We ran HSE06@PBE on SrCaO₂ (space group P6̄m2) (on the lattice of BaCaO2) and found that its computed bandgap is 4.3 eV.
When ScInGa₂O₆ (space group P3̄m1) is calculated with DFT-PBEsol, the volume is 11 Å³/atom.
When Ta₂TiC₃ (space group C2/m) is calculated with DFT-PBEsol, the shortest C–X distance (X in the first shell) is 2.163 angstrom and the longest C bond length in the first coordination shell is 2.225 angstrom.
When Cs₂AgYCl₆ (space group Fm3̄m) (+2% biaxial strain in the (001) plane, other dimensions held) is calculated with HSE06@PBE, the computed direct band gap is 5.861 eV.
When In₂GaAlSe₆ (space group Cm) is calculated with DFT-r2SCAN, the effective mass of electrons is 0.15 m_e.
We ran DFT-PBEsol on HfSiO₄ (space group C2/c) (on the lattice of GeSiO4) and found that its average nearest-neighbor distance ⟨dNN⟩ is 1.674 angstrom and its average of the 4 shortest interatomic distances from the Hf site is 1.867 angstrom.
We ran DFT-r2SCAN on ZrTi₃O₈ (space group Cm) (remark: doubtful: it includes the strain energy of another functional's geometry) and found that its E_f is -3.4 eV/atom.
When Cd₃ZnTe₂Se₂ (space group Cmm2) (+1.5% uniaxial strain along [010]) is calculated with DFT (LDA), the longest Cd bond length in the first coordination shell is 2.757 angstrom and the mean ε_trans is -0.529 %.
When ZnGa₂S₂Se₂ (space group C2) is calculated with DFT-PBE (remark: doubtful: it includes the strain energy of another functional's geometry), the E_f is -0.7 eV/atom.
We ran revPBE on BaSrRu2O6 (space group Amm2) and found that its density of states within about 0.2 eV of the Fermi energy is 0.609 states/eV per atom, its spin polarization around the Fermi energy is -8.70 % and its maximum local spin moment is 0.385 μB.
We ran DFT-PBE on WPb₂ (space group P6₂22) (on the lattice of WSn2) and found that its lowest ω_opt(Γ) (< 0 if imaginary) is 49.10 cm-1.
When L10 FePd (space group P4/mmm) is calculated with revPBE, the net spin moment is 1.7 μ_B/atom. Experiment gives Fe0.5Pd0.5 (alloy, Fm-3m) a saturation moment per atom of 1.604 μB.
We ran PBE+D3(BJ) on PdS2 (space group Pbca) (-3% uniaxial strain along [001]) (remark: doubtful: the k-mesh, or the interpolation on it, may be too coarse) and found that its E_strained − E_unstrained is 1.631 meV per atom and its uniaxial stress σ (positive in tension) is -0.930 GPa.
When Ti₆ZnAlC₂ (space group P4/mmm) is calculated with MACE-MPA-0 (machine-learned potential), the c44 is 71.35 GPa.
We ran PET-OMat-S (machine-learned potential) on RbVCrO6 (space group Imma) (at 4 GPa) and found that its volume is 13 Å³/atom.
We ran revTPSS on Si5C (space group I-4m2) (+1% uniaxial strain along [001]) and found that its density of states within about 0.2 eV of the Fermi energy is 0.058 states/eV per atom.
We ran DFT-PBE on geikielite (MgTiO3) (space group R-3) and found that its volume is 11 Å³/atom. In the lab, MgTiO3 (R-3) shows a volume of 10.26 Å³/atom (diffraction).
When an ultrathin sheet of WS₂ (+3% biaxial strain in its plane) is calculated with Stillinger-Weber (force field) (remark: without LO-TO splitting), the highest optical phonon frequency at Γ is 487 cm-1.
When an ultrathin sheet of SnAsSe (on the lattice of GeAsSe) is calculated with PBE+D3(BJ), the CBM depth below vacuum is 3.6 eV.
When LaScAl₂O₆ (space group R32) is calculated with LAK, the computed bandgap is 4.3 eV.
We ran PET-OMat-S (machine-learned potential) on SnGe₃SSe₃ (space group Pmm2) and found that its volume is 24 Å³/atom.
When BaCaCu₂Si₂ (space group Pmm2) is calculated with PET-MAD-S 1.6 (machine-learned potential), the Hill shear modulus is 25.59 GPa and the aggregate Young's modulus Y (VRH) is 66.87 GPa.
We ran DFT-r2SCAN on HfZrO₄ (space group Pc) (+0.5% uniaxial strain along [100]) and found that its E_strained − E_unstrained is 0.212 meV per atom and its uniaxial stress σ (positive in tension) is 1.162 GPa.
We ran PBE+D3(BJ) on an ultrathin sheet of InGaTe₂ and found that its computed direct band gap is 1.428 eV.